DFT results

crystal  space group  lab value  method  bulk modulus K [GPa]
NiSO4·H2O  C2/c, #15  bulk modulus 60 GPa (monoclinic kieserite type (alpha), high-pressure crystallography)  AM05  66
AgAuTe4  P2/c  bulk modulus 41.1 GPa (low-pressure monoclinic P2/c, single crystal, 300 K, high-pressure XRD)  revPBE  20
zinc-blende boron phosphide  F-43m, #216  bulk modulus 165 GPa (cubic)  optB86b-vdW  163
orthorhombic LaGaO3  Pnma  bulk modulus 172 GPa (isothermal equation of state from diffraction to 2.2 GPa)  B3LYP  164
NaVSi2O6  C2/c, #15  bulk modulus 114.7 GPa (single crystal, single-crystal XRD in diamond-anvil cell to 11 GPa)  rVV10, Reuss's bound, as under hydrostatic pressure  109
crocoite (lead chromate)  -  bulk modulus 57 GPa (powder, 295 K, X-ray diffraction in a diamond cell)  AM05  31
Ti2InC  P63/mmc  bulk modulus 148 GPa (MAX phase)  HSEsol  152
half-Heusler ZrCoSb  -  bulk modulus 135 GPa  LDA  160
KAl3(SO4)2(OH)6  R-3m  -  PBE0, Reuss's bound, as under hydrostatic pressure  47
gamma-copper(I) iodide  -  bulk modulus 35.5 GPa  PBEsol, Reuss's bound at 300 K, on the crystal relaxed again in that  46
kieserite-type FeSO4·H2O  -  bulk modulus 45.2 GPa (high-pressure XRD)  PBE0, Reuss's bound, as under hydrostatic pressure  44
BaMgF4  Cmc21  bulk modulus 60.65 GPa (orthorhombic, 293 K, adiabatic, Hill average of single-crystal constants, ultrasonic pulse)  revPBE+D3  55